Benchmark for NH4(HF)3F (R3c)

Volume
- calculated, r2SCAN+rVV10: 8.07 Å³/atom
- expt.: 8.76 Å³/atom (diffraction)